Computed values

crystal; space group; case; method; remark; result; observed
Fe2GeC4; #227; lattice fixed to that of Fe2GeO4; optB88-vdW; -; calculated band gap 0.00 eV; -
CdMnSb2; P4/nmm; -; PBE+D2; -; largest single-site spin moment (m_max) 3.354 Bohr magnetons; -
SnSi2CGe2; #156; biaxially strained by +1% in the (0001) plane; PET-MAD-S 1.6+D3(BJ) (machine-learned potential); -; "E_strain 2.429 meV/atom; direction-averaged in-plane stress σ_ip (positive for tension) 1.992 GPa"; -
FeGaAg2Te4; #82; -; LDA; -; "density 6.458 g/cm³; average nearest-neighbor distance 2.541 Å; cell parameter a 6.093 Å; c-axis length 11.80 Å; Fe-site bond length averaged over the 4 nearest neighbours 2.468 Å"; -
CoF2; -; sheet; PBEsol; doubtful; cell parameter a 3.092 Å; -
Ti2S3Te; P3m1; +1% biaxial strain in the (0001) plane; LDA; -; DOS near E_F (about ±0.2 eV) 0.660 states/eV per atom; -
InK3Cl6; #225; under 3 GPa pressure; LAK; -; calculated minimum vertical band gap 5.178 eV; -
V2ScN2Br; #187; +3% axial strain in the [1-100] direction; optB88-vdW; -; "DOS near E_F (about ±0.2 eV) 0.833 states/eV per atom; E_strain 8.330 meV/atom; stress along the uniaxial loading direction (positive for tension) 6.590 GPa"; -
ReMo2TaS8; #25; biaxially strained by -0.5% in the (010) plane; rev-vdW-DF2; -; calculated band gap 0.63 eV; -
MgHfAs2; I-42d; -; GLLB-SC; -; effective mass of electrons 0.80 m0; -
HfZrSe4; -; sheet, +2% uniaxial strain along a shortest lattice vector; rVV10; -; calculated band gap 0.36 eV; -
AuGaSe2; R3m; -; SCAN; doubtful: it includes the strain energy of another functional's geometry; enthalpy of formation -0.24 eV/atom; -
MgZnO2; R-3m; -4.5% biaxial strain in the (0001) plane; r2SCAN; -; cell volume per atom 8.9 Å³/atom; -
Ir2PdPtSi4; #6; lattice fixed to that of PtPdNi2Si4; PBE; -; calculated band gap 0.00 eV; -
InSb; #205; -; r2SCAN; without LO-TO splitting; highest phonon wavenumber at q = 0 (without LO–TO splitting) 168 1/cm; InSb (zincblende, F-43m): highest zone-centre phonon = 179.6 cm⁻¹ (300 K, polarized micro-Raman)
RhRu2; #15; +2.4% axial strain in the [001] direction; rVV10; -; DOS near E_F (about ±0.2 eV) 0.905 states/eV per atom; -
Al2GeSiO7; #8; -; PBE0@PBE; -; calculated band gap 6.36 eV; -
LiGaAsCl; I212121; +1% biaxial strain in the (010) plane; RPBE; -; cell volume per atom 25.9 Å³/atom; -
HfPtS4; P2/m; -; rVV10; -; compression modulus 41 GPa; -
ScAgC2; P4/nmm; at 6 GPa; PBE; -; (V − V_0)/V_0 -4.407 %; -
Sr2TiTaO6; P4/mmm; +3% uniaxial strain along [100]; PBE+rVV10L; -; calculated band gap 0.00 eV; -
Zr2TiGeO8; Cm; at 15 GPa; PBEsol; doubtful; direction-averaged hole mass m_h (harmonic mean) 4.149 m0; -
Ti2Sn3S10; C2/m; -; PBE+D3(BJ); -; cell volume per atom 21.0 Å³/atom; -
WPbS3Se; #156; under 3 GPa pressure; rev-vdW-DF2; -; "cell parameter a 3.440 Å; c-axis length 11.90 Å; density 7.708 g/cm³; average nearest-neighbor distance 2.584 Å; Pb-site bond length averaged over the 6 nearest neighbours 2.757 Å"; -